formula; symmetry; case; functional; mean atomic volume [Å3/atom]; experiment
LiVF3; R-3; -; PBE; 11.2; -
fluorite-type CoSi2; -; (001)-plane biaxial strain: +1.6%; PBEsol; 12.7; unstrained CoSi2 (Fm-3m): volume 12.87 Å³/atom (diffraction)
TiNbCo4Al2; R-3m; -; PET-OMat-S (machine-learned potential); 12.8; -
galena (PbS); Fm-3m; -; optB86b-vdW; 26.4; volume 26.06 Å³/atom (250 K, diffraction)
RuSi2; Fm-3m; -; PET-MAD-S 1.6 (machine-learned potential); 14.8; -
PtSn4; Ccce; (001)-plane biaxial strain: -2.4%; LDA; 22.1; unstrained PtSn4 (Ccce): volume 23.39 Å³/atom (diffraction)
Ba2YCo4O8; Cmmm; -; MACE-MPA-0 (machine-learned potential); 14.3; -
ScTiBiAlO6; R3; -; CHGNet 0.3.0 (machine-learned potential); 11.8; -
1T-PtSe2; P-3m1; -; rev-vdW-DF2; 20.6; volume 20.18 Å³/atom (diffraction)
ordered Zr0.2Ti0.8N; R-3m; uniaxially strained by -1% along [0001]; PET-OMat-S (machine-learned potential); 10.1; -
Cd3Zn3S5Se; Pmm2; at 12 GPa; PET-MAD-S 1.6 (machine-learned potential); 16.7; -
AuAlTeSe; Pmm2; P = 2 GPa; PET-OMAD-S+D3(BJ) (machine-learned potential); 21.5; -